First-principles data

Formula  Symmetry  System  experimental value  Theory  Result
Cd2CrAl3O8  No. 166  -  -  DFT (PBEsol)  largest atomic spin magnetic moment 2.821 μ_B
IrCo3Ni  Imm2  +2% biaxial strain in the (010) plane, other dimensions held  -  rVV10  DOS within ~0.4 eV of E_F 1.428 states/eV per atom; largest atomic spin magnetic moment 1.756 μ_B; strain energy 13.85 meV atom⁻¹; average in-plane stress (σ_xx + σ_yy)/2 (tensile > 0) 8.738 GPa
YCdAsO  No. 129  -  -  r2SCAN meta-GGA  elastic Debye temperature θ_D 281.1 K
Sr2BiSbO6  No. 148  in the Ca2BiSbO6 lattice  -  DFT (PBEsol)  conduction-band effective mass 0.48 m0
CsCl-type iron monosilicide  -  +1.5% (111) biaxial strain  -  DFT-LDA  mean atomic volume 10.2 Å^3/atom
PdSeBr  No. 12  -  -  CAM-B3LYP  calculated E_g 4.53 eV
SnGeO4  -  two-dimensional structure  -  DFT (PBEsol)  VBM depth below vacuum 8.47 eV
CoPt6Sn  P4/mmm  -  -  WC  DOS within ~0.2 eV of E_F 1.095 states/eV per atom; spin polarisation near the Fermi level -34.14 %; largest atomic spin magnetic moment 2.200 μ_B
SrO2  C2/c  +1.5% shear strain between [010] and [001]  -  DFT (PBEsol)  calculated E_g 2.89 eV
Ti5In11  No. 99  -  -  r2SCAN meta-GGA  lattice parameter a 4.251 Å; unit-cell edge length c 18.15 Å; mass density 7.606 g/cm^3; mean nearest-neighbour distance 2.974 Å
NbMoB2  No. 38  -  -  r2SCAN meta-GGA  mean atomic volume 10.8 Å^3/atom
Mg2YAsO6  R3  -  -  DFT-LDA  mean atomic volume 10.6 Å^3/atom
lanthanum arsenate (LaAsO4)  No. 88  -  LaAsO4 (P21/c): formation enthalpy -1556.9 kJ/mol (298 K)  HSE06 hybrid DFT  ΔH_f -2.53 eV/atom
AgCu2In5  No. 8  -0.8% (001) biaxial strain  -  PET-OMAD-S (machine-learned potential)  mean atomic volume 20.0 Å^3/atom
V4TiC5  No. 166  -2% (0001) biaxial strain  -  DFT (PBEsol)  mean atomic volume 8.7 Å^3/atom
Rb2MgCl2Br2  No. 139  -  -  optPBE-vdW  elastic stiffness c13 11.73 GPa; elastic stiffness c33 39.66 GPa; elastic stiffness c44 4.85 GPa; Poisson's ratio ν_H in the Hill approximation 0.309; longitudinal sound velocity v_l (polycrystalline) 3.289 km/s; transverse sound velocity v_t of the polycrystalline aggregate 1.729 km/s
CoCu  No. 166  under 10 GPa pressure  -  r2SCAN+SOC  DOS within ~0.2 eV of E_F 0.548 states/eV per atom; largest atomic spin magnetic moment 1.828 μ_B; largest magnitude of the atomic orbital moment μ_L 0.061 μ_B
Hg7O3Cl2  No. 57  +2% (001) biaxial strain  -  r2SCAN+D4  strain energy 4.357 meV atom⁻¹; average in-plane stress (σ_xx + σ_yy)/2 (tensile > 0) 1.589 GPa
Co6NiTa2V2  P3m1  -  -  vdW-DF-C09  DOS within ~0.4 eV of E_F 0.918 states/eV per atom
MnRuCo3Ni3  No. 38  -  -  DFT (PBEsol)  mean atomic volume 10.9 Å^3/atom
Rb2SnPbAsBi  P3m1  P3m1 order with 50% unlike pairs  -  r2SCAN meta-GGA  mean atomic volume 38.3 Å^3/atom
Ca2CoTeO6  P21/c  spins ferromagnetic  Ca2CoTeO6 (P21/c): ordered moment 2.37 μB (for Co, 2.2 K, neutron powder diffraction)  r2SCAN meta-GGA  largest atomic spin magnetic moment 2.680 μ_B
Al6BAs7  No. 160  -  -  PET-OMat-S (machine-learned potential)  G_VRH 41.03 GPa; modulus of elasticity (Hill average) 103.3 GPa; elastic stiffness c11 127.6 GPa; elastic stiffness c12 44.68 GPa; elastic stiffness c13 35.99 GPa; elastic stiffness c33 153.8 GPa
FeCo3Pt  No. 11  +0.75% (001) biaxial strain  -  HSE06 hybrid DFT  DOS within ~0.2 eV of E_F 0.286 states/eV per atom; spin polarisation near the Fermi level -36.96 %; largest atomic spin magnetic moment 3.402 μ_B